Calculated properties

Zr5Mo2Ge2C6 [P63/mmc] | DFT (LDA) | heat of formation -0.66 eV atom⁻¹
La3SnN [P63/mmc] | DFT-r2SCAN | heat of formation -1.13 eV atom⁻¹
Ag8CuMg15Ga7SnS32 [P1] | HSEsol | heat of formation -1.05 eV atom⁻¹
Cu2RhSiS4 [I-42m] | DFT-HSE06 | heat of formation -0.47 eV atom⁻¹
Rb4MgF6 [R-3c] | r²SCAN+rVV10 | heat of formation -3.21 eV atom⁻¹
indium(III) arsenide | DFT-r2SCAN | heat of formation -0.39 eV atom⁻¹; vs measured: formation enthalpy -58.601 kJ/mol, or -0.30368 eV/atom (298 K)
ilmenite potassium metaantimonate | DFT-r2SCAN | heat of formation -1.78 eV atom⁻¹
Zr2SbO3 [P4/nmm] | DFT-r2SCAN | heat of formation -2.80 eV atom⁻¹
Ag2CdGeTe2Se2 [C2] | r²SCAN+rVV10 | heat of formation -0.25 eV atom⁻¹
Li6W2Te3Se4 [C2] | r²SCAN+rVV10 | heat of formation -0.87 eV atom⁻¹
Sc2ZrRe3Os2 [R-3m] | DFT-r2SCAN | heat of formation -0.35 eV atom⁻¹
Ge2V2O7 [C2/c] | r²SCAN+U | heat of formation -2.13 eV atom⁻¹
Mg8MoCd7Sn15BAs32 [P1] | r²SCAN+rVV10 | heat of formation -0.24 eV atom⁻¹
SmCoGe2 [Cmcm] | DFT-r2SCAN | heat of formation -0.64 eV atom⁻¹
Na6(BO4)(BO3) [Pc] | DFT-HSE06 | heat of formation -1.83 eV atom⁻¹
Sb3AsTe6 [P21/m] | r²SCAN+rVV10 | heat of formation -0.06 eV atom⁻¹
SrTe2O7 [P31] | DFT-r2SCAN | heat of formation -1.48 eV atom⁻¹
OsIrZnAl2 [I4mm] | DFT-r2SCAN | heat of formation -0.56 eV atom⁻¹
ScHf3Pt4Ge4 [P-43m] | DFT-r2SCAN | heat of formation -1.06 eV atom⁻¹
strontium metaborate [P21/c] | r²SCAN+rVV10 | heat of formation -2.98 eV atom⁻¹
MgHf4Nb6Pb4C8 [P2/m] | DFT-r2SCAN | heat of formation -0.62 eV atom⁻¹
Ba6Zn2Ta3WO18 [I4/mmm] | DFT-r2SCAN | heat of formation -2.98 eV atom⁻¹
Co15Ni2Pb [P4/nmm] | DFT-r2SCAN | heat of formation 0.03 eV atom⁻¹
AgCuInGaSe4 [I-4] | r²SCAN+rVV10 | heat of formation -0.52 eV atom⁻¹
Heusler Co2TiAl | DFT-r2SCAN | heat of formation -0.60 eV atom⁻¹; vs measured: formation enthalpy -220 kJ/mol, or -0.57 eV/atom (powder, 298 K, high-temperature direct synthesis calorimetry)
TiTa3S6 [Pmma] | r²SCAN+rVV10 | heat of formation -1.41 eV atom⁻¹
Zr6In4C3H2 [P-3m1] | DFT-r2SCAN | heat of formation -0.73 eV atom⁻¹
bismuth copper oxysulfide [P4/nmm] | DFT-r2SCAN | heat of formation -0.76 eV atom⁻¹
Ru8Cu [P-3m1] | DFT-r2SCAN | heat of formation 0.04 eV atom⁻¹
Nb6PtCd [Pm-3] | DFT-r2SCAN | heat of formation -0.16 eV atom⁻¹
Hf3Tl2B4 [P-6m2] | DFT-r2SCAN | heat of formation -0.66 eV atom⁻¹
Ti3GeSiN6 [P21/m], no spin | DFT-r2SCAN | heat of formation -1.33 eV atom⁻¹